DFT results

r²SCAN run on orthorhombic MgBi2O6 in No. 65 finished: average volume per atom = 12.9 Å3/atom
MACE-MPA-0 (machine-learned potential) run on InBiTe2 in C2/c finished: average volume per atom = 35.2 Å3/atom
r²SCAN run on K3CeSb2S8 in P21/c finished: average volume per atom = 30.7 Å3/atom
N12 run on tetragonal HfNi6Sb in No. 123 finished: average volume per atom = 12.4 Å3/atom
revTPSS run on cubic CdO in No. 225, (001) biaxial strain, ε = -2% finished: average volume per atom = 13.0 Å3/atom; vs experiment: unstrained CdO (Fm-3m): volume 12.95 Å³/atom (diffraction)
GGA-PBEsol run on cubic V6GaIr in No. 200 finished: average volume per atom = 13.2 Å3/atom
vdW-DF2 run on cubic BaSnO3 in Pm-3m, at 2 GPa finished: average volume per atom = 15.2 Å3/atom; vs experiment: BaSnO3 (Pm-3m) at ambient pressure: volume 13.87 Å³/atom (diffraction)
r²SCANh run on orthorhombic BaNb6O16 in No. 38 finished: average volume per atom = 13.1 Å3/atom
r²SCAN run on monoclinic Zr2V2B3 in No. 12, (010) biaxial strain, ε = -1% finished: average volume per atom = 13.5 Å3/atom
MACE-MPA-0 (machine-learned potential) run on orthorhombic AgCuIn2S4 in No. 40 finished: average volume per atom = 23.5 Å3/atom
r²SCAN run on tetragonal Rb2CdPbTe4 in No. 121 finished: average volume per atom = 37.8 Å3/atom
DFT-LDA run on trigonal Mg2Zn4SeTe5 in No. 156 finished: average volume per atom = 27.8 Å3/atom